Compound	Symmetry	System	Functional	Volume per atom [Å³ per atom]	expt.
CuPt-ordered InGaSb2	R3m	at 4 GPa	r²SCAN	30	-
CoMoSi2	P4/mmm	-	GGA-PBE	13	-
AgCu5Sb2	Amm2	+1% biaxial strain in the (001) plane	PET-OMat-S (machine-learned potential)	16	-
AgLaTa2O7	P4/mmm	-	MACE-MPA-0+D3(BJ) (machine-learned potential)	15	-
rock-salt scandium monoarsenide	Fm-3m	-	LDA	19	volume = 20.39 Å³/atom (diffraction)
wurtzite magnesium telluride	-	biaxial ε_∥ = -1%, (11-20) plane	PET-MAD-S 1.6 (machine-learned potential)	33	unstrained MgTe (P63mc): volume = 33.00 Å³/atom (diffraction)
Cs2PdI6	I4/mmm	-	GGA-PBEsol	39	-
Cs2PdI2F4	C2/m	biaxial ε_∥ = +1.2%, (010) plane	GGA-PBE	33	-
Li2NbBiO6	R-3	-	r2SCAN+rVV10	11	-
LiH2N	P-42_1m	-	vdW-DF-C09	7	LiH2N (I-4): volume = 8.13 Å³/atom (diffraction)
BaMgC2O6	R-3c	at 8 GPa	PET-OMAD-S (machine-learned potential)	11	BaMgC2O6 (R32) at ambient pressure: volume = 12.21 Å³/atom (diffraction)
InAlSb2	P-4m2	uniaxial [001] strain of +1.6%	GGA-PBE	34	-
In2Ga3As3Bi2	R3m	-	LDA	28	-
Ni2ZnNb2O8	C2/c	-	PBE+U	11	-
CuInW2O8	C2/c	+0.5% biaxial strain in the (001) plane	PET-OMAD-S (machine-learned potential)	12	unstrained CuInW2O8 (C2/c): volume = 11.68 Å³/atom (diffraction)
bismoclite (bismuthyl chloride)	-	-	LDA	18	volume = 18.59 Å³/atom (diffraction)
Au2PdInSn4	P2/m	-	GGA-PBEsol	23	-
HfZrTi2Ge4Si4	C2	uniaxial [100] strain of -1.2%	GGA-PBEsol	16	-
cubic perovskite lead hafnium oxide	-	-	GGA-PBEsol	14	PbHfO3 (Pbam): volume = 14.12 Å³/atom (diffraction)
ZrTiCrC	P-6m2	-	PET-OMat-S (machine-learned potential)	15	-
rock-salt titanium mononitride	-	-	r²SCAN	10	volume = 9.51 Å³/atom (diffraction)
CoNi6Al	P4/mmm	-	PET-OMat-S (machine-learned potential)	11	-
Cr3GaB4	Pmmm	-	GGA-PBEsol	9	-
YSc2GaN4	R3m	-	PET-MAD-S 1.6+D3(BJ) (machine-learned potential)	11	-
TiHfCN	P4/mmm	biaxial ε_∥ = +1.5%, (001) plane	PET-OMAD-S (machine-learned potential)	11	-
TiNbN2	P-6m2	-	MACE-MPA-0 (machine-learned potential)	10	-
SnSi7	R3m	-	GFN1-xTB (tight binding)	23	-
BiRuTi2O6	R3	-	PET-OMat-S (machine-learned potential)	12	-
germanium oxide	I4/mmm	-	PET-OMat-S (machine-learned potential)	22	GeO2 (P42/mnm): volume = 9.20 Å³/atom (diffraction)
TaVN2	P3m1	-	r²SCAN	11	-
rock-salt lead(II) telluride	-	-	PET-OMat-S (machine-learned potential)	35	volume = 33.61 Å³/atom (298 K, diffraction)
hcp metallic lithium	-	-	MACE-MPA-0 (machine-learned potential)	20	volume = 21.34 Å³/atom (78 K, diffraction)